{"compound": "orthorhombic NiPt2Co2", "space_group": "Imm2, #44", "system": "-2.25% biaxial strain in the (001) plane", "method": "PBEsol", "a-axis length [Å]": 2.574, "length of lattice vector b [Å]": 3.481, "lattice parameter c [Å]": 13.66, "density [g/cm^3]": 15.38, "average nearest-neighbor distance [Å]": 2.464, "shortest Ni–neighbor distance in the first coordination shell [Å]": 2.371}
{"compound": "HfZrSnSe6", "space_group": "R3", "method": "HSE06+D3", "cell volume per atom [Å^3/atom]": 26.4}
{"compound": "Cr2Au3Cu", "space_group": "P4/mmm", "method": "PET-OMat-S (machine-learned potential)", "remark": "not the ground state", "C44 [GPa]": 61.76, "polycrystalline Poisson's ratio ν (Hill average)": 0.397}
{"compound": "tetragonal PbTiBa2O6", "space_group": "P4/mmm, #123", "method": "LDA", "cell volume per atom [Å^3/atom]": 13.9}
{"compound": "Ni2CuSn2", "space_group": "P3m1", "system": "on the lattice of Ni2AuSn2", "method": "OFR2", "density of states N(E) averaged over approximately EF ± 0.2 eV [states/eV per atom]": 0.374}
{"compound": "hexagonal Ga3Al3Hg2Fe", "space_group": "P-62m, #189", "method": "MS-B86bl", "remark": "doubtful: it includes the strain energy of another functional's geometry", "formation energy per atom [eV per atom]": -0.03}
{"compound": "AlB2-type CrB2", "system": "-1% uniaxial strain along [0001]", "method": "LAK", "total magnetic moment per atom [μB/atom]": 0.00}
{"compound": "rhombohedral Cu3Rh2", "space_group": "R-3m, #166", "method": "PET-OMat-S (machine-learned potential)", "lowest zone-centre optic mode frequency (negative when imaginary) [cm-1]": 68.56}
{"compound": "triclinic C18H12Cl4", "space_group": "P-1, #2", "method": "r2SCAN+rVV10", "electron effective mass m* [m_0]": 0.54}
{"compound": "triclinic Sn4K2SeS7", "space_group": "P1, #1", "method": "revPBE0", "theoretical min. direct gap [eV]": 3.616}
{"compound": "monoclinic AlLaSe2", "space_group": "Cm, #8", "system": "at 3 GPa", "method": "GW (G0W0@r2SCAN)", "remark": "doubtful", "theoretical band gap [eV]": 0.98}
{"compound": "monoclinic AgScS2O8", "space_group": "C2/m, #12", "method": "PBEsol", "formation energy per atom [eV per atom]": -1.81}
{"compound": "TaNb3As2P2", "space_group": "Cm", "system": "+1.5% biaxial strain in the (001) plane", "method": "r²SCAN", "cell volume per atom [Å^3/atom]": 17.0}
{"compound": "orthorhombic AlInS2", "space_group": "Pnma, #62", "method": "HSE06", "theoretical band gap [eV]": 1.36}
{"compound": "La2Pt5Si2", "space_group": "P4/mmm", "method": "r²SCAN", "lowest zone-centre optic mode frequency (negative when imaginary) [cm-1]": 51.62}
{"compound": "tetragonal MoV4Si3", "space_group": "I4/mcm, #140", "method": "SevenNet-l3i5 (machine-learned potential)", "G_Hill [GPa]": 64.26, "Hill-averaged Young's modulus [GPa]": 174.2, "C11 [GPa]": 319.8, "C12 [GPa]": 153.4, "C13 [GPa]": 148.0, "C33 [GPa]": 273.6}
{"compound": "tetragonal Al2ScYN4", "space_group": "I-4m2, #119", "method": "PBEsol", "hole effective mass mh* harmonically averaged over directions [m_0]": 0.435}
{"compound": "tetragonal Mn4Ta2GeSi", "space_group": "P4/mmm, #123", "system": "on the lattice of V2Mn4GeSi", "method": "PBEsol", "C33 [GPa]": 646.6, "C44 [GPa]": 140.0, "polycrystalline Poisson's ratio ν (Hill average)": 0.325, "longitudinal wave speed cL in a polycrystal [km s⁻¹]": 6.862, "isotropic aggregate VS [km s⁻¹]": 3.497, "elastic Debye temperature θD [K]": 519.5}
{"compound": "Co2Sn3Pb", "space_group": "Fmm2", "method": "r2SCAN+rVV10", "density of states N(E) averaged over approximately EF ± 0.2 eV [states/eV per atom]": 0.482}
{"compound": "Ir7Zn", "space_group": "Fm-3m", "method": "r²SCAN", "G_Hill [GPa]": 186.1, "Hill-averaged Young's modulus [GPa]": 472.2, "C11 [GPa]": 512.4, "C12 [GPa]": 253.4, "C44 [GPa]": 237.3, "polycrystalline Poisson's ratio ν (Hill average)": 0.268}
{"compound": "rock-salt HgS", "space_group": "Fm-3m", "method": "OFR2", "cell volume per atom [Å^3/atom]": 20.7, "expt.": "HgS (F-43m): volume 25.05 Å³/atom (diffraction)"}
{"compound": "cubic MgMnNb6", "space_group": "Pm-3, #200", "system": "on the lattice of Nb6MnAl", "method": "HSE06", "theoretical band gap [eV]": 0.00}
{"compound": "BaZnO2", "space_group": "P3121", "method": "HSE06", "a-axis length [Å]": 5.892, "lattice parameter c [Å]": 6.736, "density [g/cm^3]": 5.775, "average nearest-neighbor distance [Å]": 2.112, "expt.": "a = 5.886, c = 6.734 Å (diffraction)"}
{"compound": "tetragonal SeO2", "space_group": "P4_2/mbc, #135", "system": "at 4.5 GPa", "method": "r2SCAN+D4", "energy at which optical absorption first reaches 10 per micrometre [eV]": 4.291, "reflectance (589 nm) [%]": 14.63, "real refractive index (589 nm)": 2.239, "absorption index k at 589 nm": 0.000, "real refractive index (193 nm)": 2.138, "absorption index k at 193 nm": 1.399, "expt.": "SeO2 (P42/mbc) at ambient pressure: refractive index 1.76 (at 589 nm)"}
{"compound": "monoclinic GaCuTe2", "space_group": "Pm, #6", "method": "r2SCAN+D3(BJ)", "cell volume per atom [Å^3/atom]": 26.0}
{"compound": "HfTiMoCo", "space_group": "P4mm", "method": "PBEsol+SOC", "density of states N(E) averaged over approximately EF ± 0.2 eV [states/eV per atom]": 0.911, "maximum absolute local orbital moment [μ_B]": 0.030}
{"compound": "cubic Ni7W", "space_group": "Fm-3m, #225", "system": "+0.8% uniaxial strain along [111]", "method": "LDA", "density of states N(E) averaged over approximately EF ± 0.2 eV [states/eV per atom]": 1.137}
{"compound": "Bi2Ge2S7", "space_group": "C2/m", "method": "MN15", "theoretical band gap [eV]": 2.85}
{"compound": "rhombohedral Au2Ta2C", "space_group": "R-3m, #166", "method": "PBEsol", "cell volume per atom [Å^3/atom]": 15.1}
{"compound": "monoclinic Ca2Si3O8", "space_group": "C2/m, #12", "system": "-0.5% biaxial strain in the (001) plane", "method": "HSE06", "theoretical band gap [eV]": 6.36}
{"compound": "ZrSi5N8", "space_group": "I-4", "method": "GFN1-xTB (tight binding)", "cell volume per atom [Å^3/atom]": 11.0}
{"compound": "C16H24B2P2", "space_group": "P-1", "system": "at 1 GPa", "method": "HSE06+D3(BJ)", "theoretical min. direct gap [eV]": 4.944, "hole effective mass mh* harmonically averaged over directions [m_0]": 1.789}